{"compound": "Sr4PbO5", "space_group": "I4", "method": "WC", "remark": "doubtful: it includes the strain energy of another functional's geometry", "heat of formation [eV per atom]": -2.6}
{"compound": "SnPb4Se2Te3", "space_group": "R3m", "method": "PBEsol", "volume per atom [A^3/atom]": 31}
{"compound": "Ni2Se3", "space_group": "R-3m", "method": "r2SCAN", "average DOS within approximately ±0.2 eV of the Fermi level [states/eV per atom]": 0.602}
{"compound": "Cu2CdSnTe4", "space_group": "I-42m", "system": "+2.4% biaxial strain in the (110) plane", "method": "r2SCAN", "strain energy E_s [meV/atom]": 9.190, "mean in-plane stress (negative in compression) [GPa]": 2.022}
{"compound": "Al5Co2Ti", "space_group": "I4/mmm", "method": "WC", "average DOS within approximately ±0.2 eV of the Fermi level [states/eV per atom]": 0.516}
{"compound": "InZnAsSe", "space_group": "R3m", "system": "biaxial ε_∥ = +4.5%, (0001) plane", "method": "AK13", "calculated band gap E_g [eV]": 1.1}
{"compound": "CO2-III", "method": "rVV10", "calculated band gap E_g [eV]": 6.2}
{"compound": "Zn5Sn2S7", "space_group": "R3m", "method": "PBEsol+D3(BJ)", "remark": "doubtful: it includes the strain energy of another functional's geometry", "heat of formation [eV per atom]": -0.7}
{"compound": "WHf2S5Te", "space_group": "P3m1", "method": "rVV10", "isotropic shear modulus μ (Hill approximation) [GPa]": 24.60, "Young's modulus E in the Hill approximation [GPa]": 61.21, "C11 [GPa]": 116.3, "C12 [GPa]": 26.21, "C13 [GPa]": 15.20, "C33 [GPa]": 48.12}
{"compound": "Sn2BAs", "space_group": "Cmcm", "method": "HSE06", "volume per atom [A^3/atom]": 20}
{"compound": "Ni5Zn", "space_group": "Cmmm", "method": "SevenNet-0 (machine-learned potential)", "softest optical mode frequency at q = 0 (negative if unstable) [cm-1]": 152.5}
{"compound": "Zn4BeSe2Te3", "space_group": "R3m", "method": "SevenNet-0 (machine-learned potential)", "heat of formation [eV per atom]": -0.5}
{"compound": "Cr2Zr2CN3", "space_group": "Imm2", "method": "SevenNet-l3i5 (machine-learned potential)", "softest optical mode frequency at q = 0 (negative if unstable) [cm-1]": 97.46}
{"compound": "NiZr2HfSi4", "space_group": "Pm", "system": "biaxial ε_∥ = -2.25%, (010) plane", "method": "MS2", "average DOS within approximately ±0.2 eV of the Fermi level [states/eV per atom]": 0.466}
{"compound": "In2Hf2C", "space_group": "R-3m", "system": "biaxial ε_∥ = +1.5%, (0001) plane", "method": "r2SCAN", "(0001) out-of-plane strain [%]": -0.522}
{"compound": "C8H18N2O4", "space_group": "C2/m", "system": "at 1 GPa", "lab value": "C8H18N2O4 (C2/m) at ambient pressure: volume 8.38 Å³/atom (298 K, diffraction)", "method": "r²SCAN+D3(BJ)", "volume per atom [A^3/atom]": 8}
{"compound": "Ga6Ta5", "space_group": "Cmmm", "system": "at 10 GPa", "method": "PBEsol", "average DOS within approximately ±0.4 eV of the Fermi level [states/eV per atom]": 0.418}
{"compound": "TlAu2PO4", "space_group": "I-42m", "method": "revTPSS", "strong-absorption onset (α = 10 μm⁻¹) [eV]": 1.925, "optical reflectivity at a wavelength of 589 nm [%]": 26.87, "real refractive index (589 nm)": 2.989, "optical constant k at λ = 589 nm": 0.661, "real refractive index (193 nm)": 1.876, "optical constant k at λ = 193 nm": 1.332}
{"compound": "Pd9ScMg2", "space_group": "R-3m", "system": "using the Mg2ScNi9 cell parameters", "method": "r2SCAN", "average DOS within approximately ±0.4 eV of the Fermi level [states/eV per atom]": 0.466}
{"compound": "InSbTe2", "space_group": "C2/m", "method": "PET-MAD-S 1.6 (machine-learned potential)", "K_0 [GPa]": 24}
{"compound": "GaSr4Si3", "space_group": "Pmm2", "system": "+0.5% [001] uniaxial strain", "method": "r2SCAN", "volume per atom [A^3/atom]": 29}
{"compound": "cubic perovskite CdRbF3", "method": "HSE06", "electron effective mass [mₑ]": 0.44}
{"compound": "Sn5Ge6C", "space_group": "Pm", "method": "PBEsol", "heat of formation [eV per atom]": 0.3}
{"compound": "CaCePd2As2", "space_group": "Pmma", "system": "-2.4% uniaxial strain along [001]", "method": "OFR2", "average DOS within approximately ±0.4 eV of the Fermi level [states/eV per atom]": 0.685, "spin polarization ratio near the Fermi energy [%]": 51.55, "maximum local spin moment [μB]": 0.611}
{"compound": "AuBa2Se2Br", "space_group": "R-3m", "method": "LDA", "remark": "doubtful: it includes the strain energy of another functional's geometry", "heat of formation [eV per atom]": -1.5}
{"compound": "Nb3Si5C8", "space_group": "P3m1", "system": "+1.2% [1-100] uniaxial strain", "method": "SevenNet-0 (machine-learned potential)", "volume per atom [A^3/atom]": 12}
{"compound": "ordered TiBr1.5Cl0.5I", "space_group": "Pm", "method": "PBEsol+DMFT", "largest persistent d-electron local moment in the paramagnet [μB]": 0.599, "maximum equal-time d-shell moment [μB]": 1.482, "ratio of the quasiparticle effective mass to the band mass": 1.701}
{"compound": "CAl4Cl6O", "space_group": "R3m", "system": "at 2 GPa", "method": "r²SCAN+D3(BJ)", "volume per atom [A^3/atom]": 23}
{"compound": "CdPbTe2", "space_group": "P3m1", "method": "PBEsol", "remark": "without LO-TO splitting", "highest optical phonon frequency at Γ [cm-1]": 148}
{"compound": "As3Te2S2", "space_group": "C2/m", "method": "PBEsol", "density [g cm⁻³]": 5.235, "average distance from each atom to its closest neighbor [Å]": 2.552, "lattice constant a [Å]": 14.31, "b lattice parameter [Å]": 3.939, "lattice constant c [Å]": 6.379, "interaxial angle β in the conventional cell [°]": 106.2}
{"compound": "AuAgNi6In4", "space_group": "P3m1", "method": "PBEsol", "average DOS within approximately ±0.4 eV of the Fermi level [states/eV per atom]": 0.586}
{"compound": "Rb3SeO4F", "space_group": "I4/mcm", "method": "CAM-B3LYP", "calculated smallest direct gap [eV]": 9.276}